Simulation summary

When Re3Ir (space group Pm-3m) (cell parameters taken from Mn3Ir) is calculated with HSE06, the calculated E_g is 0.0 eV.
When C10H6B2F4N4 (space group C2/m) (pressure: 2 GPa) is calculated with rVV10, the calculated E_g is 3.4 eV.
We ran r2SCAN on LuInAl2O6 (space group P4/mmm) (cell parameters taken from LuBiAl2O6) (remark: doubtful: the gap is so narrow that the bands may be crossed or inverted) and found that its calculated E_g is 0.0 eV.
When Nb2WRe5 (space group Imm2) is calculated with HSE06, the calculated E_g is 0.0 eV.
When Sr2Pd3AuBi4 (space group P-4m2) is calculated with HSE06, the calculated E_g is 0.0 eV.
When Zr3Pt3Ge2Si (space group P-62m) is calculated with v2-sregTM, the calculated E_g is 0.0 eV.
When TiMo3S6Te2 (space group P3m1) (ε_biax = -0.8% in the (0001) plane) is calculated with HSE06+D3(BJ), the calculated E_g is 0.0 eV.
We ran PBEsol on TiNi4Zn2Ge (space group P4/mmm) and found that its calculated E_g is 0.0 eV.
We ran LDA on AgCdPS4 (space group I-4) and found that its calculated E_g is 1.9 eV.
When Pt7Co (space group Fm-3m) (on the lattice of Ru7Co) is calculated with mBEEF, the calculated E_g is 0.0 eV.
When Ga5Al2Sb7 (space group I-4m2) is calculated with HSE06, the calculated E_g is 1.0 eV.
When ordered HgSe0.125Te0.875 (space group Fmm2) is calculated with vdW-DF2, the calculated E_g is 0.0 eV.
We ran HISS on LaNi4Ga2Al (space group R-3m) and found that its calculated E_g is 0.0 eV.
We ran HSE06 on YMn3Ga9 (space group C2/m) ([001] axis strained uniaxially by +3%) and found that its calculated E_g is 0.0 eV.
When Sc2Ni2Se7 (space group Fd-3m) is calculated with HSE06, the calculated E_g is 0.0 eV.
We ran LDA on Hf4AuGeC2 (space group P-6m2) and found that its calculated E_g is 0.0 eV.
When ordered Ge0.75Si0.25C (space group P-6m2) ([11-20] axis strained uniaxially by -2%) is calculated with evGW@r2SCAN, the calculated E_g is 2.3 eV.
We ran HSE06 on LaB6 (space group Pm-3m) (on the lattice of CaB6) and found that its calculated E_g is 0.0 eV.
When BaZrN2 (space group R-3m) (ε_biax = -1.6% in the (10-10) plane) is calculated with LDA, the calculated E_g is 0.0 eV. In experiments on unstrained BaZrN2 (P4/nmm), the band gap is 1.97 eV (polycrystal, optical absorption edge).
We ran PBEsol0 on α-germanium(II) selenide (ε_biax = +3% in the (001) plane) and found that its calculated E_g is 1.9 eV. In experiments on unstrained GeSe (orthorhombic, Pnma), the band gap is 1.1 eV (indirect).
When CaCuO2 (space group Cmmm) (pressure: 12 GPa) is calculated with PBEsol+DMFT, the calculated E_g is 1.1 eV. Measurements on CaCuO2 (P4/mmm) at ambient pressure find a band gap of 1.5 eV.
We ran GW (G0W0 from HSE06) on ordered Be2ZnSe2.5Te0.5 (space group P3m1) ((0001) plane strained biaxially by +1%, remaining dimensions unchanged) and found that its calculated E_g is 3.4 eV.
When Mg2NbSb3 (space group Cmcm) is calculated with TASK, the calculated E_g is 0.0 eV.
We ran TM on Ag10Au2In3Bi (space group Pmmm) and found that its calculated E_g is 0.0 eV.
We ran HSE06 on Ti2Rh2CoCuAl2 (space group P-4m2) and found that its calculated E_g is 0.0 eV.
We ran PBE0@PBE on Ba2SnZr3O9 (space group P4/mmm) (cell parameters taken from Pb2SnZr3O9) and found that its calculated E_g is 5.0 eV.
When ordered Ta1.5Nb0.5WPt (space group Pmm2) is calculated with LDA, the calculated E_g is 0.0 eV.
We ran r2SCAN+D3(BJ) on CsB3S5 (space group P1) (uniaxial [100] strain of +3%, laterally clamped) and found that its calculated E_g is 2.8 eV.
When C31H19N3 (space group Cc) (pressure: 3 GPa) is calculated with r2SCAN+D3(BJ), the calculated E_g is 2.3 eV.
When Y2CoPt (space group P4/mmm) is calculated with PBEsol, the calculated E_g is 0.0 eV.
When VSe (space group P63/mmc) (+0.8% uniaxial strain along [1-100]) is calculated with HSE06 (remark: not the ground state; doubtful), the calculated E_g is 1.1 eV.
When ZnGaAlSe2TeS (space group P1) is calculated with GW (G0W0 from r2SCAN), the calculated E_g is 2.8 eV.